Simulation summary

Formula & Symmetry & System & measured & Method & Remark & Result \\
\hline
Sr2SnTiO6 & P4mm & - & - & PBE & doubtful & theoretical smallest direct gap 3.153 eV \\
W$_3$NbGe$_2$Si$_6$ & Cm & - & - & PET-MAD-S 1.6 (machine-learned potential) & - & ΔE$_f$ -0.23 eV atom⁻¹ \\
CsAgF2 & P4/mmm & - & - & PBE+D3 & - & C13 16.74 GPa; C33 70.81 GPa; C44 6.74 GPa \\
SnCuInAg & Pmn2$_1$ & strained +1.2% in shear between [100] and [010] & - & LDA & - & near-Fermi-level density of states (DOS, window half-width ≈ 0.2 eV) 0.346 states/eV per atom; E(ε) − E(0) 0.320 meV atom⁻¹; shear stress component 0.398 GPa \\
In2GaAlN4 & Pm & +1% biaxial strain in the (010) plane & - & PBE0@PBE & - & theoretical band-gap energy 2.36 eV \\
GeSi$_3$ & Pmn2$_1$ & - & Si0.75Ge0.25 (diamond-type random alloy, Fd-3m): highest zone-centre phonon 502 cm⁻¹ (film, 300 K, Raman scattering) & PBEsol & without LO-TO splitting & highest optical phonon frequency at Γ 494 1/cm \\
Hg$_2$P$_3$Cl & C2/c & uniaxial strain ε = +0.8% along [100] & - & PBEsol & - & mean atomic volume 21.7 Å³/atom \\
rock-salt ScN & Fm$\bar{3}$m & - & Debye temperature 721 K & PBE & - & Hill-averaged Poisson ratio 0.191; aggregate compressional wave velocity V$_P$ 9.795 km/s; v$_t$ (polycrystal) 6.056 km/s; θ$_D$ from the mean sound velocity 880.3 K \\
CdK$_2$Se$_2$O$_6$ & R$\bar{3}$m & - & - & PW91 & - & hole effective mass (harmonic mean over directions) 5.804 m0 \\
K$_2$SbNbO$_6$ & P4/mmm & - & - & PBE & - & ΔE$_f$ -2.03 eV atom⁻¹ \\
Zr$_2$SnN$_4$ & Imma & - & - & PBE0@PBE & - & theoretical band-gap energy 3.11 eV \\
Pb$_3$Mg & Pm$\bar{3}$m & - & - & EAM (force field) & - & mean atomic volume 27.9 Å³/atom \\
Pt$_3$CoFe$_4$ & I4/mmm & - & - & LDA & - & magnetic moment per atom 1.69 μB per atom \\
GeSi2 & Imm2 & -0.8% biaxial strain in the (001) plane & - & GFN1-xTB (tight binding) & - & lowest optical phonon frequency at Γ (imaginary shown as negative) 84.92 1/cm \\
Y$_2$GeSiO$_7$ & Pm & - & - & TPSS & - & theoretical smallest direct gap 4.402 eV \\
FeCoNiPt & P4/mmm & on the lattice of FePdNiPt & - & PBEsol & - & mean nearest-neighbor separation 2.585 Å; average of the 12 shortest interatomic distances from the Co site 2.644 Å \\
hexagonal K$_3$Sb & - & ε$_{biax}$ = +2% in the (0001) plane, all other strains zero & - & PBEsol & - & lowest optical phonon frequency at Γ (imaginary shown as negative) 35.29 1/cm \\
GaIn$_2$As$_3$ & Imm2 & at the lattice parameters of In$_2$GaSb$_3$ & - & PBEsol & - & lowest optical phonon frequency at Γ (imaginary shown as negative) 58.19 1/cm \\
NiIrGeSi & Pmc2$_1$ & uniaxial strain ε = -0.5% along [010] & - & PBEsol & - & distance from Ge to its farthest first-shell neighbor 2.768 Å; mean transverse strain ε$_{trans}$ 0.197 % \\
Co$_3$Mn & Pm$\bar{3}$m & - & - & PBEsol & - & near-Fermi-level density of states (DOS, window half-width ≈ 0.2 eV) 1.371 states/eV per atom; average v$_F$ 2.776 10⁵ m/s; spin polarization near the Fermi level 34.40 %; G$_{Hill}$ 167.9 GPa; Hill-averaged Young's modulus 387.9 GPa; C11 331.4 GPa \\
cubic Laves phase TaBe$_2$ & - & at a pressure of 3 GPa & - & r2SCAN & - & near-Fermi-level density of states (DOS, window half-width ≈ 0.2 eV) 0.524 states/eV per atom \\
BeTeO4 & I-4 & +5.4% shear strain between [100] and [001] & - & r2SCAN & - & low-frequency dielectric constant 5.2 \\
Cs$_2$SiF$_6$ & Fm$\bar{3}$m & - & volume 19.52 Å³/atom (diffraction) & PBE & - & mean atomic volume 20.7 Å³/atom \\
BaPbZr2O6 & P4/mmm & - & - & GLLB-SC & - & electron effective mass m* 0.78 m0 \\